Al4BP4Sb (space group R3m), at 3 GPa by DFT (r2SCAN) -> unit-cell edge length a 3.794 Å, unit-cell parameter c 47.41 Å, density ρ 3.072 g/cm3, mean nearest-neighbour (NN) spacing 2.309 Å, mean distance between the aluminum site and the 4 closest atoms 2.367 Å
Hf₃S₃SeTe₂ (space group P31m), +2.25% shear strain between [11-20] and [0001] by r2SCAN+D3(BJ) (remark: without LO-TO splitting) -> top zone-centre optical mode 291 cm⁻¹
Hf₂SnS₃Se₃ (space group P3m1) by vdW-DF3-opt2 -> heat of formation -1.15 eV/atom
Ti₄NiAg (space group P4/mmm) by optB86b-vdW -> computed VBM–CBM gap 0.00 eV
Hg₃Zn₃S₂Te₄ (space group P3m1) by HISS -> computed minimum direct energy gap 0.354 eV, hole effective mass (harmonic mean over directions) 0.199 m_e
Pd₃Cu (space group Pm3̄m) by MACE-MPA-0 (machine-learned potential) -> v_L (polycrystal) 4.583 km/s, v_t (polycrystal) 2.249 km/s, Debye characteristic temperature from elastic data 307.4 K
HfMoCN (space group P31m) by r2SCAN+SOC -> near-Fermi-level density of states (DOS, window half-width ≈ 0.4 eV) 0.412 states/eV per atom
TaNbSb₂O₁₀ (space group Amm2) by DFT-PBEsol -> G_Hill 25.44 GPa, Hill-averaged Young's modulus 68.80 GPa, Poisson's ratio (Hill) 0.352, v_L (polycrystal) 4.840 km/s, v_t (polycrystal) 2.313 km/s
Y₂S₃ (space group C2/m) by hybrid DFT (HSE06) (remark: without LO-TO splitting) -> top zone-centre optical mode 309 cm⁻¹
YAgSn₂S₄ (space group P2/m), +2% uniaxial strain along [001], other dimensions held by DD-r2SCANH -> computed minimum direct energy gap 1.534 eV
CdZn₇Se₂Te₆ (space group Pmm2) by hybrid DFT (HSE06) -> computed VBM–CBM gap 1.92 eV
V₂AuCu (space group P4mm) by DFT-PBEsol (remark: without LO-TO splitting) -> top zone-centre optical mode 258 cm⁻¹
Lu2AuO2 (space group I4/mmm) by DFT (r2SCAN) -> resistivity ρ at 300 K 19.6 uOhm cm
HfZrS₃Se (space group Pm), -2% uniaxial strain along [001] by PET-OMat-S+D3(BJ) (machine-learned potential) -> V/N 22.2 Å^3/atom
In2AlNAs2 (space group P3m1) by hybrid DFT (HSE06) (remark: without LO-TO splitting) -> top zone-centre optical mode 518 cm⁻¹
ZrAuCu (space group P6̄m2) by DFT-PBEsol -> heat of formation -0.41 eV/atom
TiNiAl₂ (space group Cmcm) by hybrid DFT (HSE06) -> V/N 14.2 Å^3/atom
Hf₂ZrSnSe₈ (space group P3m1), +1.2% shear strain between [11-20] and [0001] by r2SCAN+D3(BJ) -> elastic strain energy 0.114 meV/atom, tangential stress 0.118 GPa
ZrTi₂Pt₃GeSi₂ (space group Cm) by hybrid DFT (HSE06) -> mean Ti–neighbor distance (4 nearest neighbors) 2.549 Å, mean Zr–neighbor distance (4 nearest neighbors) 2.642 Å
Cs2KAc3Te6 (space group C2/m) by DFT-PBEsol -> V/N 43.2 Å^3/atom
L21 TiCo₂Al, +3.6% biaxial strain in the (001) plane by TASK (remark: doubtful) -> near-Fermi-level density of states (DOS, window half-width ≈ 0.2 eV) 0.333 states/eV per atom, Fermi velocity averaged over the Fermi surface 4.246 10⁵ m/s, spin polarisation in the vicinity of the Fermi level 66.10 %, maximum atom-resolved spin moment 0.990 μB [lab value: unstrained TiCo2Al (Fm-3m): ordered moment 0.35 μB (for Co)]
Ge₅SSe₃Te (space group R3m) by DFT-PBEsol (remark: doubtful: it relaxed to a cell whose proportions differ from the given one's by over 8%) -> computed VBM–CBM gap 0.27 eV
In4Co4BiSb3 (space group P-43m), +2% uniaxial strain along [110] by DFT-PBEsol -> lowest optical-branch frequency at the BZ center (negative for an imaginary mode) 55.97 cm⁻¹
Sb₃O₄Br (space group P4/mmm) by PBEsol+D3 -> bulk modulus B_0 84 GPa
Hf₆PtAl₂ (space group P6̄2m) by hybrid DFT (HSE06) -> near-Fermi-level density of states (DOS, window half-width ≈ 0.2 eV) 0.565 states/eV per atom
Fe₃PtPd₂ (space group Cmmm) by DFT-PBEsol -> V/N 13.3 Å^3/atom
In3GaN4 (space group I-42m) by DFT (r2SCAN) -> unit-cell edge length a 4.883 Å, unit-cell parameter c 9.721 Å, density ρ 6.737 g/cm3, mean nearest-neighbour (NN) spacing 2.041 Å, shortest In nearest-neighbour distance 2.158 Å, longest center-to-vertex distance in the In coordination polyhedron 2.174 Å
In3Al2N3P2 (space group R3m), on the lattice of Ga3Al2N3P2 by hybrid DFT (HSE06) -> computed VBM–CBM gap 0.00 eV
Sn5Pb3Si2 (space group Cm), on the lattice of Sn5Ge3Si2 by hybrid DFT (HSE06) -> near-Fermi-level density of states (DOS, window half-width ≈ 0.2 eV) 0.021 states/eV per atom
rock-salt BaTe (space group Fm-3m) by DFT-PBEsol -> V/N 41.9 Å^3/atom [lab value: volume 42.62 Å³/atom (diffraction)]
Be₂CdHgS₄ (space group I4̄) by hybrid DFT (HSE06) -> computed VBM–CBM gap 2.90 eV
Pd2AuSn2 (space group P-3m1) by HISS+SOC -> V/N 19.4 Å^3/atom